silver magnesium aluminum telluride AgMg₂AlTe₄ (space group I4̄2m) by HSE06 with spin-orbit coupling → HSE06+SOC band gap 2.45 eV, HSE06 valence-band split-off energy 0.787 eV, HSE06 spin splitting at the valence band maximum 10 meV, coefficient of the k-linear term in the valence-band-edge spin splitting calculated with HSE06 0.27 eV Å, HSE06 Rashba fraction of the VBM spin texture 0.00 %, proportion of spin along one axis at the top of the valence band (HSE06 functional) 50 %
Mg2CdSe3 (space group Cc) by HSE06 with spin-orbit coupling → HSE06+SOC band gap 2.76 eV, HSE06 valence-band split-off energy 0.410 eV, HSE06 spin splitting at the valence band maximum 0.000 meV, coefficient of the k-linear term in the valence-band-edge spin splitting calculated with HSE06 0.04 eV Å, HSE06 Rashba fraction of the VBM spin texture 0.00 %, HSE06 spin splitting at the conduction band minimum 0.000 meV
ordered GaAs₀.₇₅P₀.₂₅ (space group P4̄3m) by HSE06 with spin-orbit coupling → HSE06+SOC band gap 1.63 eV, HSE06 valence-band split-off energy 0.307 eV, HSE06 spin splitting at the valence band maximum 0.000 meV, HSE06 spin splitting at the conduction band minimum 0.000 meV, coefficient of the k-linear term in the conduction-band-edge spin splitting calculated with HSE06 0.00 eV Å, HSE06 Rashba fraction of the CBM spin texture 0.00 % [measured: GaAs0.75P0.25 (alloy, F-43m): band gap = 1.72 eV (film, photoluminescence)]
Ga₁₆BiAs₁₁P₄ (space group I4̄2m) by HSE06 with spin-orbit coupling → HSE06+SOC band gap 1.17 eV, HSE06 spin splitting at the valence band maximum 0.000 meV, coefficient of the k-linear term in the valence-band-edge spin splitting calculated with HSE06 0.05 eV Å, HSE06 Rashba fraction of the VBM spin texture 0.00 %, proportion of spin along one axis at the top of the valence band (HSE06 functional) 50 %, overall proportion of VBM spin polarization along one axis from HSE06 50 %
wurtzite GaN (space group P63mc) by HSE06 with spin-orbit coupling → HSE06+SOC band gap 3.24 eV, HSE06 spin splitting at the valence band maximum 0.000 meV, coefficient of the k-linear term in the valence-band-edge spin splitting calculated with HSE06 0.00 eV Å, HSE06 Rashba fraction of the VBM spin texture 0.00 %, HSE06 spin splitting at the conduction band minimum 0.000 meV, coefficient of the k-linear term in the conduction-band-edge spin splitting calculated with HSE06 0.01 eV Å [measured: band gap = 3.4 eV (2H)]
PbHgB₄C₁₆N₁₆ (space group P3̄m1) by HSE06 with spin-orbit coupling → HSE06+SOC band gap 5.64 eV, HSE06 spin splitting at the valence band maximum 0.000 meV, coefficient of the k-linear term in the valence-band-edge spin splitting calculated with HSE06 0.00 eV Å, HSE06 Rashba fraction of the VBM spin texture 0.00 %, HSE06 spin splitting at the conduction band minimum 0.000 meV, coefficient of the k-linear term in the conduction-band-edge spin splitting calculated with HSE06 0.00 eV Å
greenockite (CdS) by HSE06 with spin-orbit coupling → HSE06+SOC band gap 2.21 eV, HSE06 valence-band split-off energy 0.066 eV, HSE06 spin splitting at the valence band maximum 0.000 meV, coefficient of the k-linear term in the valence-band-edge spin splitting calculated with HSE06 0.00 eV Å, HSE06 Rashba fraction of the VBM spin texture 0.00 %, HSE06 spin splitting at the conduction band minimum 0.000 meV [measured: band gap = 2.41 eV]
Ag₂HgSnSe₂S₂ (space group C2) by HSE06 with spin-orbit coupling → HSE06+SOC band gap 0.68 eV, HSE06 spin splitting at the valence band maximum 12 meV, coefficient of the k-linear term in the valence-band-edge spin splitting calculated with HSE06 0.48 eV Å, HSE06 Rashba fraction of the VBM spin texture 57 %, proportion of spin along one axis at the top of the valence band (HSE06 functional) 99 %, overall proportion of VBM spin polarization along one axis from HSE06 93 %
Ag₂HgSnTe₃S (space group Cm) by HSE06 with spin-orbit coupling → HSE06+SOC band gap 0.37 eV, HSE06 spin splitting at the valence band maximum 125 meV, coefficient of the k-linear term in the valence-band-edge spin splitting calculated with HSE06 1.82 eV Å, HSE06 Rashba fraction of the VBM spin texture 51 %, proportion of spin along one axis at the top of the valence band (HSE06 functional) 98 %, overall proportion of VBM spin polarization along one axis from HSE06 79 %
Hg₂CdTeSe₂ (space group Cmc2₁) by HSE06 with spin-orbit coupling → HSE06+SOC band gap 0.28 eV, HSE06 valence-band split-off energy 0.550 eV, HSE06 spin splitting at the valence band maximum 0.000 meV, coefficient of the k-linear term in the valence-band-edge spin splitting calculated with HSE06 0.29 eV Å, HSE06 Rashba fraction of the VBM spin texture 99 %, proportion of spin along one axis at the top of the valence band (HSE06 functional) 61 %
In₃AsP₂ (space group Cc) by HSE06 with spin-orbit coupling → HSE06+SOC band gap 1.01 eV, HSE06 valence-band split-off energy 0.215 eV, HSE06 spin splitting at the valence band maximum 0.000 meV, coefficient of the k-linear term in the valence-band-edge spin splitting calculated with HSE06 0.02 eV Å, HSE06 Rashba fraction of the VBM spin texture 0.00 %, HSE06 spin splitting at the conduction band minimum 0.000 meV
indium arsenide InAs by HSE06 with spin-orbit coupling → HSE06+SOC band gap 0.30 eV, HSE06 valence-band split-off energy 0.389 eV, HSE06 spin splitting at the valence band maximum 0.000 meV, HSE06 spin splitting at the conduction band minimum 0.000 meV, coefficient of the k-linear term in the conduction-band-edge spin splitting calculated with HSE06 0.00 eV Å, HSE06 Rashba fraction of the CBM spin texture 0.00 % [measured: band gap = 0.36 eV (cubic, 300 K)]
HgInAsSe (space group R3m) by HSE06 with spin-orbit coupling → HSE06+SOC band gap 0.08 eV, HSE06 spin splitting at the valence band maximum 4 meV, coefficient of the k-linear term in the valence-band-edge spin splitting calculated with HSE06 0.15 eV Å, HSE06 Rashba fraction of the VBM spin texture 0.00 %, HSE06 spin splitting at the conduction band minimum 13 meV, coefficient of the k-linear term in the conduction-band-edge spin splitting calculated with HSE06 1.98 eV Å